Computed values

## WAlO4 (space group Cmmm, No. 65), -4.5% uniaxial strain along [001], other dimensions held
DFT (PBEsol) results
DOS within ~0.2 eV of EF: 0.186 states/eV per atom
E_strain: 32.39 meV atom⁻¹
uniaxial stress (tension positive): -24.67 GPa

## SrMgSn3 (space group I-4m2, No. 119)
DFT (PBEsol) results
DOS within ~0.2 eV of EF: 0.495 states/eV per atom
VRH shear modulus G: 7.41 GPa
VRH-averaged elastic modulus E: 20.95 GPa
C11: 45.55 GPa
C12: 33.66 GPa
C13: 36.24 GPa

## Pb2HfOS3 (space group Immm, No. 71)
MACE-MPA-0 (machine-learned potential) results
lowest zone-center optical phonon frequency (negative if imaginary): -71.28 1/cm

## rhombohedral aluminum carbide, +2.25% shear strain between [1-100] and [0001]
hybrid DFT (HSE06) results
calculated bandgap energy: 2.14 eV
expt.: unstrained Al4C3 (R-3m): band gap = 2.3 eV (single crystal, optical absorption)

## LiInSe2 (lithium indium diselenide) (space group P-4m2, No. 115), on the lattice of LiGaSe2
LMBJ results
calculated bandgap energy: 2.61 eV
expt.: unstrained LiInSe2 (Pna21): band gap = 2.86 eV

## As2SSe2 (space group R-3m), +3% biaxial strain in the (0001) plane
rVV10 results
calculated bandgap energy: 0.00 eV
expt.: unstrained As2SSe2 (amorphous): optical gap = 1.62 eV (298 K, glass; edge at 15% transmission, 0.178 cm thick (absorption about 8 cm-1), optical transmission)

## Mg2ZnI6 (space group C2/m, No. 12)
r2SCAN+D3(BJ) results
volume per atom: 33.7 A^3/atom

## Pb2Zn3S2Te3 (space group R3m)
hybrid DFT (HSE06) results
average electron effective mass: 0.57 mₑ

## Hf2V3NbN6 (space group P-6m2, No. 187)
r2SCAN+rVV10 results
DOS within ~0.4 eV of EF: 0.402 states/eV per atom

## BaTiAs2O8 (space group P-3m1, No. 164)
PET-OMAD-S (machine-learned potential) results
remark: without LO-TO splitting
highest phonon wavenumber at q = 0 (without LO–TO splitting): 968 1/cm

## Li2CaGeSe2S2 (space group Fmm2)
PET-OMAD-S (machine-learned potential) results
bulk modulus: 36 GPa

## PtAl5 (space group C2/m, No. 12)
AM05 results
calculated bandgap energy: 0.00 eV

## CaCoMnGe2 (space group I-4m2, No. 119), +1.5% biaxial strain in the (001) plane, other dimensions held
DFT (r2SCAN) results
net magnetization: 0.97 μB/atom

## TlScF6 (space group R-3, No. 148), +1.2% uniaxial strain along [0001]
vdW-DF2 results
volume per atom: 15.3 A^3/atom

## In2AlSbAs2 (space group Cm, No. 8)
M06-SX results
calculated minimum direct energy gap: 0.910 eV

## Lu2BiSbO6 (space group R3, No. 146), -0.5% biaxial strain in the (0001) plane
DFT (PBEsol) results
static εr: 16.9

## Ba2HfZrO6 (space group Fm-3m, No. 225)
DFT (PBEsol) results
volume per atom: 14.4 A^3/atom

## MnCrAl (space group P4/nmm, No. 129)
rMS-RPBEl results
E_form: -0.08 eV per atom

## FeNi2Ge (space group Fm-3m, No. 225)
DFT-LDA results
lowest zone-center optical phonon frequency (negative if imaginary): 162.0 1/cm

## NaYPoTe (space group R-3m, No. 166)
PET-MAD-S 1.6+D3(BJ) (machine-learned potential) results
E_form: -1.46 eV per atom

## Zr2CoAs4 (space group P-4m2, No. 115)
PET-OMat-S (machine-learned potential) results
E_form: -0.72 eV per atom

## SrMgAl2 (space group R3m, No. 160)
SevenNet-l3i5 (machine-learned potential) results
lowest zone-center optical phonon frequency (negative if imaginary): 102.8 1/cm

## Cu2HgSnSeS2Te (space group Cm, No. 8)
PET-MAD-S 1.6 (machine-learned potential) results
VRH shear modulus G: 19.11 GPa
VRH-averaged elastic modulus E: 51.72 GPa
highest Γ-point phonon frequency of the simulation cell: 291.4 1/cm
enthalpy of mixing ΔH_mix from the Cm end members Cu2HgSnSe3Te and Cu2HgSnS3Te: 6.616 meV atom⁻¹
Voigt-Reuss-Hill Poisson ratio ν_VRH: 0.353
longitudinal sound velocity vl (polycrystalline): 3.704 km/s

## Mg2AgAlSe4 (space group I-42m, No. 121), +2.4% biaxial strain in the (001) plane
HISS results
calculated minimum direct energy gap: 3.323 eV
E_strain: 4.391 meV atom⁻¹
⟨σ∥⟩ (tension positive): 1.132 GPa